Formula & Symmetry & System & Theory & Calculated E$_g$ [eV] & measured \\
\hline
alpha-SnS & Pnma, no. 62 & (100) plane strained biaxially by +2.4% & HSE06@PBE & 1.63 & unstrained SnS (Pnma): band gap = 1.09 eV \\
MgZn$_6$O$_7$ & Imm2, no. 44 & (001) plane strained biaxially by +3% & PBE & 0.81 & - \\
CdZn$_3$S$_3$Se & Pm, no. 6 & (001) plane strained biaxially by +0.5% & PBEsol & 1.49 & - \\
HfSi$_2$N$_4$ & Cc, no. 9 & uniaxial [100] strain of -3.6%, laterally clamped & PBE & 1.92 & - \\
CdZnTe$_2$ & P3m1, no. 156 & (0001) plane strained biaxially by -1% & HSE06@PBE & 1.46 & - \\
BaHg$_2$P$_2$ & P-3m1, no. 164 & - & HSEsol & 0.00 & - \\
TaIrTe$_4$ & - & 2D sheet & r²SCAN & 0.00 & - \\
ScInN$_2$ & R-3m, no. 166 & - & optB88-vdW & 1.89 & - \\
SrSeS & Cc, no. 9 & cell parameters taken from BaSeS & PBE0@PBE & 2.51 & - \\
TiSiO$_4$ & Cmmm, no. 65 & (010) plane strained biaxially by -2.25% & GLLB-SC & 2.98 & - \\
alpha-quartz SiO$_2$ & - & +2.25% (0001) biaxial strain, out-of-plane dimension fixed & PBEsol & 5.59 & SiO2 (P3221): optical gap = 8.5 eV (the onset of absorption, not the exciton's peak, at 80 K, by optical absorption, on a single crystal) \\
SrPbHf$_2$O$_6$ & P4$_2$/mcm, no. 132 & - & HSE06@PBE & 4.41 & - \\
InAlP$_2$ & P3m1, no. 156 & (11-20) plane strained biaxially by -2% & PBE0@PBE & 2.53 & Al0.5In0.5P (alloy, F-43m): smallest direct gap = 2.61 eV (film, 6e+17 carriers per cm³, p-type cladding layer in laser structure, photoreflectance) \\
Li6CuAl & P-6m2 & - & LDA & 0.00 & - \\
LaOBiTe$_2$ & P4/nmm, no. 129 & - & PBE+D3(BJ) & 0.52 & - \\
PbGe$_2$Se$_3$ & Immm, no. 71 & - & HSE06 & 0.19 & - \\